Calculated properties

## tetragonal SnGeO4 (P-42_1m)
r2SCAN results
computed minimum direct band gap: 1.848 eV

## 1T-HfSe2 (P-3m1), shear strain of +3.6% between the [1-100] and [11-20] directions
HSE06+D3(BJ) results
computed minimum direct band gap: 1.957 eV
lab value: unstrained HfSe2 (1T, P-3m1): smallest direct gap = 2.02 eV (reflectivity)

## ZrTiGe2O8 (Immm), at 2.5 GPa
HSE06 results
longest O–neighbour distance in the first coordination sphere: 2.061 Å
volume change: -1.045 %

## wurtzite ZnS (P63mc), -4.5% uniaxial strain along [1-100]
WC results
volume per atom: 18.9 A^3/atom
lab value: unstrained ZnS (P63mc): volume = 19.81 Å³/atom (diffraction)

## Ca4Ru (Pm-3m)
LDA results
volume per atom: 31.0 A^3/atom

## rhombohedral Y2VPt3 intermetallic (R-3m)
PBEsol results
electronic density of states near the Fermi level (within about 0.2 eV): 0.988 states/eV per atom
degree of spin polarisation around EF: 15.75 %
G_VRH: 72.03 GPa
polycrystalline Young's modulus (Hill): 188.5 GPa
elastic constant C11: 285.2 GPa
elastic constant C12: 95.16 GPa

## MoPt (P4/mmm)
PBEsol results
incompressibility: 304 GPa

## monoclinic Ga2O3, ε_biax = -1.5% in the (010) plane
GFN1-xTB (tight binding) results
strain energy per atom: 3.929 meV/atom
average in-plane stress (tensile positive): -3.830 GPa

## ScInAl2N4 (P2/m)
OFR2 results
remark: doubtful
hole effective mass (harmonic mean over directions): 0.567 m0

## orthorhombic W4Si3Ge5 (Imm2)
PET-OMAD-S (machine-learned potential) results
ΔHf: -0.17 eV atom⁻¹

## rhombohedral BeMg3S3Se (R3m)
PET-OMat-S (machine-learned potential) results
lowest zone-center optical phonon frequency (negative if imaginary): 41.37 cm-1

## AlGa4PAs4 (R3m), at 2 GPa
evGW0@r²SCAN results
computed minimum direct band gap: 2.043 eV

## trigonal MgTiTeO6 (P312)
SevenNet-0 (machine-learned potential) results
volume per atom: 11.6 A^3/atom

## PdAl4Si (P4/mmm)
PBEsol results
electronic density of states near the Fermi level (within about 0.2 eV): 0.333 states/eV per atom
G_VRH: 25.34 GPa
polycrystalline Young's modulus (Hill): 70.02 GPa
elastic constant C11: 123.5 GPa
elastic constant C12: 98.36 GPa
elastic constant C13: 83.54 GPa

## monoclinic barium yttrium lutetium oxide Ba4YLu3O10 (C2)
MACE-MPA-0 (machine-learned potential) results
volume per atom: 18.5 A^3/atom

## tetragonal HfAg2 intermetallic (P4/nmm), at a pressure of 7.5 GPa
BLYP results
volume per atom: 19.1 A^3/atom

## tetragonal Pd2Ni2GeSi (P4mm)
PBEsol results
volume per atom: 12.8 A^3/atom

## tetragonal lanthanum aluminum antimonide LaAl2Sb (P4/mmm)
PBEsol results
incompressibility: 66 GPa

## Mo3WN4 (P-6m2)
PET-OMat-S (machine-learned potential) results
ΔHf: -0.36 eV atom⁻¹

## tetragonal cadmium cobalt phosphide CdCo2P2 (I4/mmm)
PBEsol results
ΔHf: -0.41 eV atom⁻¹

## ZnPb2Sn2Te5 (Imm2)
r2SCAN results
lowest zone-center optical phonon frequency (negative if imaginary): -99.95 cm-1

## monoclinic nickel vanadium oxide NiV2O6 (C2/m)
PBEsol results
net magnetization: 0.22 μB/atom

## Ag2HgGeTeS3 (Cm)
HSE06 results
ΔHf: -0.27 eV atom⁻¹

## monoclinic AlIn3SbAs3 (Pm)
HSE06 results
average electron effective mass: 0.05 m0

## TaAuAl (P63/mmc)
SevenNet-l3i5 (machine-learned potential) results
incompressibility: 185 GPa

## rhombohedral In4NP3 (R3m)
PET-OMAD-S (machine-learned potential) results
ΔHf: -0.03 eV atom⁻¹

## tetragonal Co2NiAl intermetallic (P4/mmm), at a pressure of 12 GPa
PBEsol results
remark: without LO-TO splitting
highest phonon wavenumber at q = 0 (without LO–TO splitting): 393 cm-1

## trigonal Tl2Ga2S3Te (P3m1), at a pressure of 0.5 GPa
MACE-MPA-0+D3(BJ) (machine-learned potential) results
lowest zone-center optical phonon frequency (negative if imaginary): 16.14 cm-1

## tetragonal Al2AsSb (I-42d), (001)-plane biaxial strain: +2.4%, cell clamped out of plane
DD-r²SCANH results
computed VBM–CBM gap: 1.85 eV

## orthorhombic cesium gold sulfide CsAuS (Cmcm)
r2SCAN results
lowest zone-center optical phonon frequency (negative if imaginary): 26.43 cm-1
mean clamped-ion dielectric constant: 4.099
orientationally averaged refractive index in the long-wavelength limit: 2.025

## cubic lithium scandium nickel silicide LiScNiSi (F-43m), ε_biax = +2.4% in the (001) plane
PBEsol results
lowest zone-center optical phonon frequency (negative if imaginary): 199.6 cm-1

## cubic gadolinium boride GdB6 (Pm-3m)
HSE06 results
lowest zone-center optical phonon frequency (negative if imaginary): 130.4 cm-1